Calculated properties

lanthanum aluminum germanide LaAlGe (I41md), +3.6% biaxial strain parallel to (001), zero out-of-plane strain by r2SCAN meta-GGA → electronic DOS in a window of about ±0.2 eV centered on the Fermi energy 0.278 states/eV per atom, free-carrier plasma energy averaged over all directions 1.989 eV, free-carrier plasma energy in the ab plane 2.136 eV, ω_p ∥ c 1.654 eV, product of resistivity and electron mean free path, averaged over directions 62.81 10⁻¹⁶ Ω m², ρλ figure of merit for basal-plane transport 55.96 10⁻¹⁶ Ω m²
AlB2-type TiB2 (P6/mmm) by DFT (PBEsol) → V/N 8.4 Å3/atom; vs lab value: volume = 8.59 Å³/atom (diffraction)
Cs2TeI6 (Fm-3m), (001)-plane biaxial strain: +0.8% by DFT (PBEsol) (remark: without LO-TO splitting) → highest Γ-point phonon frequency 162 cm⁻¹
AuCu3-type Ga3Sc by PET-OMAD-S (machine-learned potential) → lowest q = 0 optical phonon frequency ν_opt (minus sign if imaginary) 124.0 cm⁻¹
intermetallic Ir3Ni (P-6m2) by PET-OMAD-S (machine-learned potential) → elastic tensor component C44 106.5 GPa, VRH Poisson's ratio 0.299, v_L (polycrystal) 5.187 km/s, S-wave velocity of the polycrystalline material 2.775 km/s, Debye temperature from elastic constants 389.7 K
cadmium selenide CdSe (Cmc21) by HSE06@PBE → computed E_gap 1.42 eV; vs lab value: CdSe (P63mc): band gap = 1.73 eV (bulk)
cubic Mg2Si, -2.4% biaxial strain parallel to (001), zero out-of-plane strain by PET-MAD-S 1.6+D3(BJ) (machine-learned potential) → energy relative to the unstrained structure 12.47 meV atom⁻¹, mean in-plane normal stress in the tension-positive convention -4.206 GPa
B2 RuTi (Pm-3m) by optB88-vdW → electronic DOS in a window of about ±0.2 eV centered on the Fermi energy 0.266 states/eV per atom, mean magnitude of the group velocity on the Fermi surface 7.232 10⁵ m/s
TiNbCu2 (Pmmm), on the lattice of TiMoCu2 by revPBE → electronic DOS in a window of about ±0.2 eV centered on the Fermi energy 0.905 states/eV per atom, mean magnitude of the group velocity on the Fermi surface 4.002 10⁵ m/s
fluorite-type CoSi2, [001] axis strained uniaxially by -3% by GFN1-xTB (tight binding) → V/N 13.6 Å3/atom; vs lab value: unstrained CoSi2 (Fm-3m): volume = 12.87 Å³/atom (diffraction)
Heusler TiPd2Al (Fm-3m) by PET-OMAD-S (machine-learned potential) → V/N 14.7 Å3/atom
indium phosphide InP, +2% biaxial strain parallel to (110), zero out-of-plane strain by DFT (PBEsol) → average nearest-neighbor distance 2.574 Å, shortest P–neighbor distance in the first coordination shell 2.574 Å, largest P–ligand distance in the first coordination shell 2.587 Å
CaMg2Sb2 (P-3m1) by PBEsol+D3 (remark: doubtful: it includes the strain energy of another functional's geometry) → enthalpy of formation -0.75 eV atom⁻¹
rhombohedral BaTiO3 (R3m) by rigid-ion Morse (force field) (remark: doubtful) → V/N 12.8 Å3/atom; vs lab value: volume = 12.84 Å³/atom (diffraction)
cadmium sulfide CdS (Cmc21) by DFT (PBEsol) → bulk modulus 62 GPa; vs lab value: CdS (P63mc): bulk modulus = 59 GPa
zinc-blende BP, under an applied pressure of 5 GPa by DFT (PBEsol) → bulk modulus 188 GPa; vs lab value: BP (F-43m) at ambient pressure: bulk modulus = 173 GPa